DFT results

| Formula | Symmetry | Case | Functional | Remark | Mean atomic volume [A^3/atom] | measured |
|---|---|---|---|---|---|---|
| cubic NiBi | Fm-3m, no. 225 | - | r2SCAN meta-GGA | - | 19.8 | - |
| rhombohedral RuFe₃C₄ | R3, no. 146 | - | PET-OMat-S (machine-learned potential) | - | 8.9 | - |
| CaPbTi2O6 | P4mm | +2.4% uniaxial strain along [110] | PET-OMAD-S (machine-learned potential) | - | 12.1 | - |
| inverse perovskite Ba₃PbO | - | biaxially strained by -2.4% in the (001) plane | PBE+D3(BJ) | - | 31.5 | unstrained Ba3PbO (Pm-3m): volume 32.54 Å³/atom (diffraction) |
| orthorhombic ordered Ge₀.₅Si₀.₅O₂ | Cmmm, no. 65 | - | PBE+D3 | - | 8.9 | - |
| InGaPSb | Pmm2 | - | DFT (PBE) | - | 28.1 | - |
| orthorhombic NaH₂AlCO₅ | Imma, no. 74 | - | PET-OMat-S (machine-learned potential) | - | 10.1 | volume 9.84 Å³/atom (diffraction) |
| orthorhombic Fe₂Co₃Pt₃ | Fmmm, no. 69 | - | DFT (PBEsol) | - | 12.6 | - |
| monoclinic RhCu₃Al₈ | C2, no. 5 | biaxially strained by -1.2% in the (001) plane | DFT-LDA | - | 14.3 | - |
| tetragonal TaO₂F | P4₂/mmc, no. 131 | under 1.5 GPa pressure | PET-MAD-S 1.6 (machine-learned potential) | - | 14.9 | - |
| Na2TiF6 | P-3m1 | - | PET-MAD-S 1.6 (machine-learned potential) | - | 12.2 | - |
| LaZn3Si2 | P6/mmm | - | PET-OMAD-S (machine-learned potential) | - | 17.5 | - |
| orthorhombic Ta₂VC₃ | Immm, no. 71 | biaxially strained by -1.2% in the (100) plane | PET-MAD-S 1.6 (machine-learned potential) | - | 10.3 | - |
| wurtzite InSb | - | - | PET-OMat-S+D3(BJ) (machine-learned potential) | - | 35.1 | InSb (F-43m): volume 33.85 Å³/atom (diffraction) |
| pyrite-type SnO₂ | - | - | DFT (PBEsol) | - | 11.2 | SnO2 (P42/mnm): volume 11.91 Å³/atom (diffraction) |
| monoclinic VTiGeSi₃ | C2, no. 5 | - | DFT (PBE) | - | 13.9 | - |
| kesterite-type Cu₂ZnSnS₄ | - | +3% uniaxial strain parallel to [100] | revPBE+D3(BJ) | - | 19.8 | unstrained Cu2ZnSnS4 (I-4): volume 20.02 Å³/atom (293 K, diffraction) |
| trigonal NiAu₂InSn | P3m1, no. 156 | under 4.5 GPa pressure | PET-MAD-S 1.6 (machine-learned potential) | - | 18.9 | - |
| rhombohedral Ga₅BN₆ | R3, no. 146 | - | GFN1-xTB (tight binding) | - | 11.4 | - |
| monoclinic Th₃B₂C₃ | P2/m, no. 10 | -2% uniaxial strain parallel to [001] | DFT (PBEsol) | - | 15.2 | - |
| hexagonal ZnS | P6₃mc, no. 186 | 12 GPa, relaxed from P63mc | DFT (PBEsol) | - | 17.1 | ZnS (4-layer polytype, P63mc) at ambient pressure: volume 19.81 Å³/atom (diffraction) |
| tetragonal ordered Ge₂.₅Sn₀.₅N₄ | I-4, no. 82 | - | DFT (PBEsol) | - | 11.9 | - |
| cubic La₂VMnS₆ | Fm-3m, no. 225 | - | DFT (PBEsol) | not the ground state | 19.2 | - |
| monoclinic HfMo₃N₄ | C2/m, no. 12 | - | DFT (PBEsol) | - | 10.3 | - |